| Crystal | Symmetry | Case | measured | Functional | Remark | Result |
|---|---|---|---|---|---|---|
| Al7P6Sb | R3 | Si atom occupying a P lattice site (site 2 of 2), 1 in 24 | - | DFT (LDA) | - | computed widest gap near the Fermi level 1.035 eV; computed gap between filled and empty levels 0.000 eV |
| S5Se5Sn3Zr2 | P3m1 | - | - | HSE06+D3(BJ) | - | computed widest gap near the Fermi level 1.102 eV; computed gap between filled and empty levels 1.102 eV |
| GaS | R-3m | C atom occupying a S lattice site, 1 in 14 | GaS (3-layer polytype, R-3m): band gap 2.55 eV (film, room-temperature photoluminescence) | r2SCAN0 | doubtful | computed widest gap near the Fermi level 1.626 eV |
| MgPb2Sn2Se5 | Imm2 | neutral Sn vacancy (site 2 of 2), 30-atom cell | - | DFT-PBEsol | - | computed widest gap near the Fermi level 0.238 eV; computed gap between filled and empty levels 0.000 eV |
| HfSnTe4 | Cmc21 | - | - | r2SCAN+D3(BJ) | - | computed widest gap near the Fermi level 0.381 eV; computed gap between filled and empty levels 0.381 eV |
| hexagonal GaO3Y | P6_3cm | As atom occupying a Ga lattice site, 1 in 6 | - | vdW-DF-cx | - | computed widest gap near the Fermi level 2.036 eV; computed gap between filled and empty levels 2.036 eV |
| CdHg2S3 | Cc | Br atom occupying a S lattice site (site 3 of 3), 1 in 18 | - | DFT-HSE06 | - | computed widest gap near the Fermi level 0.852 eV; computed gap between filled and empty levels 0.000 eV |
| CdHgSSe | Cm | neutral vacant S site (site 4 of 4), 32-atom cell | - | DFT-HSE06 | - | computed widest gap near the Fermi level 1.306 eV; computed gap between filled and empty levels 1.306 eV |
| Rb2LiAs | Cmcm | Mn substituting for Li, 1 in 8 | - | DFT-HSE06 | - | computed widest gap near the Fermi level 0.447 eV; computed gap between filled and empty levels 0.319 eV; net spin moment of the cell 4 μB; largest spin moment on one atom 4.065 μB |
| Ge2O7SrZr | C2 | Al atom occupying a Ge lattice site, 1 in 6 | - | LC-ωPBE | doubtful | computed widest gap near the Fermi level 7.980 eV |
| NiP15Zn8 | P1 | - | - | DFT-PBEsol | - | computed widest gap near the Fermi level 0.475 eV; computed gap between filled and empty levels 0.000 eV |
| ordered Sn0.5Ge2.5N4 | I-4 | neutral vacant N site (next to 3 Ge), 28-atom cell | - | DFT-HSE06 | - | computed widest gap near the Fermi level 0.755 eV; computed gap between filled and empty levels 0.587 eV; net spin moment of the cell 1 μB; largest spin moment on one atom 0.259 μB |
| CsLi2YBr6 | P1 | - | - | DD-r2SCANH | - | computed widest gap near the Fermi level 7.478 eV; computed gap between filled and empty levels 7.478 eV |
| Pb2CdS2Se | P1 | P substituting for Se, 1 in 5 | - | DFT-HSE06 | - | computed widest gap near the Fermi level 0.865 eV; computed gap between filled and empty levels 0.000 eV |
| Al3GaIn3P7 | Imm2 | neutral antisite In on the Al sublattice (site 1 of 3), 28-atom cell | - | DFT-HSE06 | - | computed widest gap near the Fermi level 2.206 eV; computed gap between filled and empty levels 2.206 eV |
| MgMoN2 | P63/mmc | Pt substituting for Mo, 1 in 8 | - | DFT-HSE06 | - | computed widest gap near the Fermi level 0.411 eV; computed gap between filled and empty levels 0.000 eV |
| Cl2OPd2 | I4_1/amd | - | - | rev-vdW-DF2 | - | computed widest gap near the Fermi level 0.710 eV; computed gap between filled and empty levels 0.710 eV |
| Al5Ga3P5Sb3 | Pmm2 | B atom occupying an Al lattice site (site 2 of 5), 1 in 10 | - | N12-SX | - | computed widest gap near the Fermi level 1.137 eV; computed gap between filled and empty levels 1.137 eV |
| ClEu2H3 | P-3m1 | Br atom occupying a Cl lattice site, 1 in 4 | - | HISS | - | computed widest gap near the Fermi level 1.874 eV; computed gap between filled and empty levels 1.874 eV; net spin moment of the cell 56 μB; largest spin moment on one atom 6.818 μB |
| GeO8Zr3 | I-42m | Pt atom occupying a Ge lattice site, 1 in 4 | - | HSE12 | - | computed widest gap near the Fermi level 4.088 eV; computed gap between filled and empty levels 4.088 eV |
| CdMgSe4Zn2 | Pmm2 | Be atom occupying a Mg lattice site, 1 in 4 | - | DFT-HSE06 | - | computed widest gap near the Fermi level 2.284 eV; computed gap between filled and empty levels 2.284 eV |
| Al4CN2O | I-42m | Si atom occupying a C lattice site, 1 in 5 | - | DFT-PBEsol | - | computed widest gap near the Fermi level 1.100 eV; computed gap between filled and empty levels 1.100 eV |
| BrF2Na | P6_3/mmc | I atom occupying a Br lattice site, 1 in 8 | - | DFT-HSE06 | - | computed widest gap near the Fermi level 2.429 eV; computed gap between filled and empty levels 2.429 eV |
| Mg3N4W | Pmn2_1 | vanadium atom occupying a W lattice site, 1 in 4 | - | DFT-HSE06 | - | computed widest gap near the Fermi level 3.370 eV; computed gap between filled and empty levels 0.813 eV; net spin moment of the cell 1 μB; largest spin moment on one atom 0.261 μB |
| Br3Y | - | neutral antisite Br on the Y sublattice in a sheet, 32-atom cell | - | DFT-HSE06 | - | computed widest gap near the Fermi level 3.140 eV; computed gap between filled and empty levels 0.713 eV; net spin moment of the cell 2 μB; largest spin moment on one atom 0.645 μB |
| Ga2SSe2 | Imm2 | neutral antisite Se on the S sublattice, 45-atom cell | - | r2SCAN+D3(BJ)-ATM | - | computed widest gap near the Fermi level 1.658 eV; computed gap between filled and empty levels 1.658 eV |
| Sn2GeS3Se3 | P3m1 | neutral Ge-on-Sn antisite (site 2 of 2), 36-atom cell | - | r2SCAN+D3(BJ) | - | computed widest gap near the Fermi level 0.458 eV; computed gap between filled and empty levels 0.458 eV |
| ordered Ge0.625Si0.375 | Pm | - | - | GW (G0W0 from HSE06) | - | computed widest gap near the Fermi level 0.857 eV; computed gap between filled and empty levels 0.857 eV |
| CrLi2NaO4 | I-42m | Mg atom occupying a Na lattice site, 1 in 4 | - | DFT-r2SCAN | - | computed widest gap near the Fermi level 2.037 eV; computed gap between filled and empty levels 0.000 eV |
| As2Ba3O8 | R-3m | S atom occupying an O lattice site (2-fold site), 1 in 16 | - | PBE0-1/3 | - | computed widest gap near the Fermi level 6.652 eV; computed gap between filled and empty levels 6.652 eV |
| KAgCl3 | C2/c | neutral Cl vacancy (2-fold site), 30-atom cell | - | vdW-DF | doubtful | computed widest gap near the Fermi level 2.887 eV |
| AlGa2N3 | P31m | In atom occupying a Ga lattice site (site 1 of 2), 1 in 12 | AlGa2N3 (alloy, P63mc): band gap 4.09 eV (film, photoluminescence peak) | DFT-PBEsol | - | computed widest gap near the Fermi level 2.296 eV; computed gap between filled and empty levels 2.296 eV |